Computed values

Q: What does LDA give for monoclinic Ge3 Ni4 Si1 in P2$_1$/m (-0.8% biaxial strain in the (010) plane)?
A: The volume is 12.4 Å3/atom.

Task: estimate the PBE result for nickeline (NiAs) in P6$_3$/mmc (-1% biaxial strain in the (10-10) plane).
Answer: volume 14.6 Å3/atom
In experiments on unstrained NiAs (P63/mmc), the volume is 14.07 Å³/atom (diffraction).

Task: estimate the r2SCAN result for trigonal Ag2 Ba1 Se2 in P$\bar{3}$m1.
Answer: volume 26.9 Å3/atom

Task: estimate the PBEsol result for orthorhombic O6 Pb2 Ti1 Zr1 in Pmm2 (+1.5% biaxial strain in the (010) plane).
Answer: volume 13.9 Å3/atom

Task: estimate the PET-MAD-S 1.6 (machine-learned potential) result for monoclinic Si12 Ta4 Ti1 Zr1 in P2.
Answer: volume 14.5 Å3/atom

Task: estimate the PBE+D3(BJ) result for hexagonal Mo2 Re1 Se8 W1 in P$\bar{6}$m2.
Answer: volume 19.6 Å3/atom

Q: What does PBE give for SnSiGe2 in I-42d (-2% biaxial strain in the (001) plane)?
A: The volume is 25.1 Å3/atom.

Q: What does r2SCAN give for tetragonal Cd1 Hg1 Se2 in P$\bar{4}$m2?
A: The volume is 29.3 Å3/atom.

Q: What does r2SCAN give for anatase-type ZrO$_2$ (-3% biaxial strain in the (110) plane)?
A: The volume is 14.0 Å3/atom.
When unstrained ZrO2 (P21/c) is measured, the volume is 11.73 Å³/atom (298 K, diffraction).

Task: estimate the PET-OMAD-S (machine-learned potential) result for monoclinic As4 Ga5 In1 P2 in Pm.
Answer: volume 22.7 Å3/atom

Q: What does PET-OMat-S (machine-learned potential) give for trigonal Hf3 N6 Nb2 Zr1 in P3m1 (+1.2% biaxial strain in the (0001) plane)?
A: The volume is 11.7 Å3/atom.

Task: estimate the PBE result for trigonal C6 Ta5 V1 in P$\bar{3}$m1 (-1.5% uniaxial strain along [11-20]).
Answer: volume 10.8 Å3/atom